optB86b-vdW predicts that niobium dioxide chloride (space group P2<sub>1</sub>/m, no. 11) has a total magnetic moment per atom of 0.00 μB per atom.
r2SCAN predicts that niobium(V) oxide (space group C2, no. 5) (without spin polarization) has a volume of 14.7 Å³ per atom. When Nb2O5 (C2/c) is measured, the volume is 11.91 Å³/atom (diffraction).